Calculated properties

When Zr3S2Se4 (C2/m) (on the lattice of Sn3S2Se4) is calculated with r2SCAN+D3(BJ)-ATM, the computed band gap Eg is 0.9 eV.
We ran r2SCAN on ZrTaWN3 (P3m1) (at 20 GPa) and found that its computed band gap Eg is 0.0 eV.
We ran PBE on In2PO5 (P-1, triclinic) ((001) biaxial strain, ε = -1.5%) and found that its computed band gap Eg is 2.5 eV.
When AuInO2 (P4mm, tetragonal) is calculated with r2SCAN+D4, the computed band gap Eg is 0.0 eV.
When a two-dimensional structure of WTe2 is calculated with HSE06, the computed band gap Eg is 1.7 eV.
When WSnO4 (Pnna, orthorhombic) ((010) biaxial strain, ε = -2.4%) is calculated with HSE06@PBE, the computed band gap Eg is 1.5 eV. Experiment gives unstrained WSnO4 (α, Pnna) a band gap of 1.7 eV (approximate).
When HfWMo2N4 (P2/m) is calculated with PBE, the computed band gap Eg is 0.0 eV.
We ran optB86b-vdW on ReBC (P63mc, hexagonal) and found that its computed band gap Eg is 0.0 eV.
When Cu4AlGa3O8 (P-3m1, trigonal) ((0001) biaxial strain, ε = -1.2%) is calculated with PBE, the computed band gap Eg is 1.0 eV.
We ran r2SCANh on In2Ga3PAs4 (R3m, rhombohedral) and found that its computed band gap Eg is 0.9 eV.
We ran PBEsol on Er3AlN (Pm-3m, cubic) and found that its computed band gap Eg is 0.0 eV.
We ran HSE06@PBE on WMoSe4 (P-3m1, trigonal) (at a pressure of 6 GPa) and found that its computed band gap Eg is 1.0 eV. As measured, Mo0.5W0.5Se2 (monolayer, P63/mmc) has an optical gap of 1.65 eV (monolayer, 12 K, photoluminescence).
When Mo4Te7S (Cm) (-1.5% biaxial strain in the (001) plane) is calculated with HSE06@PBE, the computed band gap Eg is 0.9 eV.
We ran AM05 on Mg2AuGe (F-43m, cubic) and found that its computed band gap Eg is 0.0 eV.
When NbSiC2 (P3m1, trigonal) (+0.75% [1-100] uniaxial strain) is calculated with AM05, the computed band gap Eg is 0.0 eV.
We ran LDA on B5N3P2 (R3m, rhombohedral) (at the lattice parameters of B5N3As2) and found that its computed band gap Eg is 0.0 eV.
We ran PW91 on SiGe (P-3m1) and found that its computed band gap Eg is 0.0 eV. Experimentally, Si0.5Ge0.5 (alloy, amorphous) has an optical gap of 1.45 eV (film, hydrogenated a-Si,Ge:H, about 50 at.% Ge, glow discharge, Tauc plot).
When Sn (Pm-3m) is calculated with PBEsol+D3, the computed band gap Eg is 0.0 eV. When Sn (α (gray tin)) is measured, the band gap is 0.0 eV.
We ran HSE03 on Li2CuClBr2 (P3m1, trigonal) and found that its computed band gap Eg is 3.8 eV.
We ran HSE06@PBE on SiO2 (Cc, monoclinic) (at a pressure of 2 GPa) and found that its computed band gap Eg is 7.7 eV. Experiment gives SiO2 (phase not stated) at ambient pressure a band gap of 9.0 eV (300 K).
We ran r2SCAN on GaAlNAs (Pmm2, orthorhombic) (+0.75% [100] uniaxial strain) and found that its computed band gap Eg is 0.0 eV.
We ran PBEsol on PbZrO3 (Pm-3m) (on the lattice of PbTiO3) and found that its computed band gap Eg is 2.4 eV.
We ran HSE06 on AlNbO4 (P-421m, tetragonal) and found that its computed band gap Eg is 4.3 eV.
When cubic diamond (C) is calculated with HSE06, the computed band gap Eg is 5.3 eV. In the lab, it shows a band gap of 5.4 eV (diamond, 298 K).